Calculated properties

Within r²SCAN+rVV10, CsFeTe2 [I-4m2, no. 119] is found to have a volume of 35.0 A^3/atom.
Ba2RuO6 [Fm-3m, no. 225] was studied in PBE, where its volume equals 15.5 A^3/atom.
Within PBE, MgC2N4H2 [P-4] is found to have a volume of 17.6 A^3/atom.
Within PBE, vacancy-ordered double perovskite Cs2PtI6 is found to have a volume of 45.3 A^3/atom. Experiment gives Cs2PtI6 (Fm-3m) a volume of 40.73 Å³/atom (diffraction).